| Compound | Space group | Case | Functional | V/N [A^3/atom] | experimental value |
|---|---|---|---|---|---|
| Zn2SiO5 | No. 44 | - | r2SCAN meta-GGA | 13.6 | - |
| CsAu3Pb4 | No. 63 | - | r2SCAN meta-GGA | 30.8 | - |
| K4BeAs2 | R-3m | - | r2SCAN meta-GGA | 34.3 | volume 34.33 Å³/atom (diffraction) |
| Bi4GeTe7 | No. 164 | - | r2SCAN+rVV10 | 33.5 | - |
| LaBi3Ni4O12 | No. 1 | - | r2SCAN+U | 11.8 | - |
| Ca3VN3 | Cmcm | - | r2SCAN meta-GGA | 15.8 | volume 16.04 Å³/atom (diffraction) |
| moncheite (PtTe2) | - | - | rev-vdW-DF2 | 25.1 | volume 24.43 Å³/atom (diffraction) |
| MgZnS2 | Pna21 | - | HSE06 hybrid DFT | 21.3 | - |
| Ba2OTe | No. 129 | - | HSEsol | 35.7 | volume 31.49 Å³/atom (200 K, diffraction) |
| LuMoO4 | No. 2 | - | r2SCAN meta-GGA | 12.6 | - |
| Y3AlO6 | No. 36 | - | r2SCAN meta-GGA | 13.1 | - |
| Cs3AlO3 | No. 14 | - | r2SCAN+rVV10 | 22.8 | - |
| MgCdO2 | No. 33 | - | r2SCANh | 13.7 | - |
| AlSiCN | No. 26 | - | r2SCAN meta-GGA | 10.4 | - |
| SiSe | Pmna | - | r2SCAN+rVV10 | 26.5 | - |
| Ti4MoTe4 | No. 87 | no spin | r2SCAN+rVV10 | 21.3 | - |
| antiperovskite Sc3InN | - | - | r2SCAN meta-GGA | 17.7 | volume 17.60 Å³/atom (diffraction) |
| Pb3Ga3SbSi2O14 | No. 150 | - | HSE06 hybrid DFT | 13.5 | - |
| ScSbTe | Pnma | - | r2SCAN+rVV10 | 25.3 | - |
| Sr4SnN4 | No. 14 | - | r2SCAN meta-GGA | 19.5 | - |
| Mg2Pb | No. 189 | - | r2SCAN meta-GGA | 24.6 | Mg2Pb (Fm-3m): volume 26.38 Å³/atom (293 K, diffraction) |
| SrAs2P | No. 2 | - | r2SCAN meta-GGA | 24.4 | - |
| ZnInGaO4 | No. 160 | - | r2SCAN meta-GGA | 11.7 | - |
| CaAuIn2 | No. 63 | - | r2SCAN meta-GGA | 23.6 | volume 23.29 Å³/atom (diffraction) |
| Ba3Cr2S6 | No. 167 | - | r2SCAN meta-GGA | 23.8 | - |
| CdZnS2 | P-4m2 | - | r2SCAN meta-GGA | 22.3 | - |
| BaZnBi2 | I4/mmm | - | r2SCAN+rVV10 | 31.6 | - |
| Y6BeSe5 | No. 12 | - | r2SCAN meta-GGA | 24.0 | - |
| UNiIr2 | No. 123 | - | r2SCAN meta-GGA | 15.6 | - |
| RbMnIO6 | P312 | - | r2SCAN+U | 15.7 | - |
| YNiIn2 | No. 63 | - | r2SCAN meta-GGA | 20.6 | volume 20.52 Å³/atom (diffraction) |
| Ag3Au2 | No. 2 | - | r2SCAN meta-GGA | 17.4 | - |